{"compound": "monoclinic Pt4CuGa", "space_group": "C2/m", "method": "DFT (PBEsol)", "bulk modulus [GPa]": 243}
{"compound": "tetragonal BaMgAg(100) surface", "space_group": "P4/nmm", "system": "slab thickness = 11.7 Å", "method": "hybrid DFT (HSE06)", "remark": "doubtful", "DOS near E_F (about ±0.2 eV) [states/eV per atom]": 0.616}
{"compound": "monoclinic ScO2 (scandium dioxide)", "space_group": "C2/m", "system": "(010) surface plane, slab thickness = 8.4 Å", "method": "GW (G0W0@PBE)", "calculated bandgap energy [eV]": 4.77}
{"compound": "thortveitite-type scandium digermanate", "system": "tin-for-germanium substitution (Sn_Ge), substituted fraction x = 1/6", "method": "hybrid DFT (HSE06)", "a [Å]": 6.503, "unit-cell parameter b [Å]": 8.789, "c [Å]": 5.010, "⟨d⟩ from the doped site to its 4 NNs [Å]": 1.932, "relative change in volume per atom [%]": 2.081}
{"compound": "rhombohedral SbP (antimony monophosphide)", "space_group": "R3m", "system": "free-standing 2D crystal, 3L", "method": "TASK", "remark": "doubtful", "work function Φ [eV]": 3.15}
{"compound": "orthorhombic ScTiCu4Al2", "space_group": "Fddd", "system": "neutral titanium antisite on the aluminum site (Ti_Al), relative to the pure elements, supercell of 32 atoms", "method": "hybrid DFT (HSE06)", "remark": "doubtful: it includes the strain energy of another functional's geometry", "energy of formation [eV]": 2.20}
{"compound": "orthorhombic SrPdNiGa5", "space_group": "Imm2", "method": "PET-OMat-S (machine-learned potential)", "bulk modulus [GPa]": 69}
{"compound": "orthorhombic ordered In0.75Ga0.25As", "space_group": "Pmm2", "system": "neutral gallium self-interstitial (Ga_i), relative to the pure elements, supercell of 32 atoms", "method": "DFT (PBEsol)", "energy of formation [eV]": 1.95}
{"compound": "monoclinic HfZr2N3", "space_group": "P21/m", "method": "DFT (r2SCAN)", "θ_D from elastic constants [K]": 592.8}
{"compound": "NiAs-type PtSn", "method": "hybrid DFT (HSE06)", "DOS near E_F (about ±0.4 eV) [states/eV per atom]": 0.276}
{"compound": "orthorhombic IrNi5(010) surface", "space_group": "Amm2", "system": "slab thickness = 3.8 Å", "method": "hybrid DFT (HSE06)", "calculated bandgap energy [eV]": 0.00}
{"compound": "orthorhombic LaGaO3", "space_group": "Pnma", "system": "Cd substituting for Ga, 1 in 8", "method": "DFT (PBEsol)", "remark": "doubtful: the moment doesn't fit the electron count, so bands are partly filled on this k-mesh", "net magnetic moment of the simulation cell (spin only) [Bohr magnetons]": 0.830, "max. atomic spin moment m_s [Bohr magnetons]": 0.096}
{"compound": "tetragonal La12AgAl3", "space_group": "P4/mmm", "system": "cadmium-for-aluminum substitution (Cd_Al) (site 2 of 2), substituted fraction x = 1/6", "method": "DFT (r2SCAN)", "energy of substitution [eV]": 0.30}
{"compound": "scheelite lanthanum orthoniobate", "method": "DD-r2SCANH", "calculated widest band gap in the vicinity of the Fermi level [eV]": 6.715, "calculated highest occupied to lowest unoccupied eigenvalue gap [eV]": 6.715, "measured": "LaNbO4 (monoclinic fergusonite, C2/c): band gap 4.35 eV (powder, UV-vis diffuse reflectance)"}
{"compound": "rhombohedral InGaSSe2", "space_group": "R3m", "method": "HSE06+D3(BJ)", "calculated bandgap energy [eV]": 1.44}
{"compound": "triclinic MgZn5Ge3O12", "space_group": "P1", "method": "SevenNet-l3i5 (machine-learned potential)", "arithmetic mean of the Voigt and Reuss shear moduli [GPa]": 29.30, "E_Hill [GPa]": 80.58, "highest phonon frequency at q = 0 for the cell used in the calculation [cm⁻¹]": 750.6, "ΔH_mix relative to Zn2GeO4 (R-3) and Mg2GeO4 (R-3) [meV atom⁻¹]": -0.904, "Poisson's ratio (Hill)": 0.375, "polycrystalline longitudinal elastic wave velocity v_l [km s⁻¹]": 5.814}